With TASK, we obtain for Li3TaO4 (#217) a theoretical max. energy gap near EF of 5.617 eV and a theoretical HOMO-LUMO gap of 5.617 eV. As measured, Li3TaO4 (alloy, Fm-3m) has a band gap of 4.65 eV.
Calculations on molybdenum replacing magnesium in Mg2C3 (#58) (site fraction 1/16) with optB88-vdW (remark: doubtful) yield a theoretical max. energy gap near EF of 0.315 eV.
With r²SCAN+rVV10, we obtain for a neutral boron vacancy in Na3BS3 (#15) (supercell of 28 atoms) (remark: doubtful) a theoretical max. energy gap near EF of 1.024 eV.
Calculations on magnesium replacing sodium in monoclinic NaOH (site fraction 1/8) with DFT (PBEsol) yield a theoretical max. energy gap near EF of 1.870 eV and a theoretical HOMO-LUMO gap of 0.000 eV.
Calculations on tellurium replacing iodine in Rb3OI (#221) (site fraction 1/7) with hybrid DFT (HSE06) yield a theoretical max. energy gap near EF of 1.695 eV, a theoretical HOMO-LUMO gap of 0.169 eV, a total spin moment ms of the cell of 1 μB and a maximum local spin moment of 0.525 μB.
Calculations on arsenic replacing antimony in Sb2Se2Te (#166) (site fraction 1/14) with hybrid DFT (HSE06) yield a theoretical max. energy gap near EF of 0.952 eV and a theoretical HOMO-LUMO gap of 0.952 eV.
With SCAN+rVV10, we obtain for a neutral indium vacancy in BaAgInP2 (#12) (supercell of 30 atoms) a theoretical max. energy gap near EF of 0.379 eV and a theoretical HOMO-LUMO gap of 0.000 eV.
Calculations on selenium replacing sulfur in CdI2-type SiS2 (#164) (Se doping level: 3.12%) with r²SCAN+D3(BJ) yield a theoretical max. energy gap near EF of 1.633 eV and a theoretical HOMO-LUMO gap of 1.633 eV.
Calculations on a neutral Hg-on-In antisite in RbHg2InTe4 (I222) (32-atom cell) with hybrid DFT (HSE06) yield a theoretical max. energy gap near EF of 1.438 eV and a maximum local spin moment of 0.149 μB.
Calculations on germanium replacing nitrogen in MgCN2 (#166) (site fraction 1/32) with DSH (remark: doubtful) yield a theoretical max. energy gap near EF of 2.363 eV.
With DFT (r2SCAN), we obtain for a neutral Cs vacancy in CsH (P63/mmc) (36-atom cell) a theoretical max. energy gap near EF of 2.741 eV and a theoretical HOMO-LUMO gap of 0.000 eV. As measured, CsH (Fm-3m) has a band gap of 4.4 eV (at zero pressure).
Calculations on SrSn2Te3 (#164) with DFT (PBEsol) yield a theoretical max. energy gap near EF of 0.586 eV and a theoretical HOMO-LUMO gap of 0.586 eV.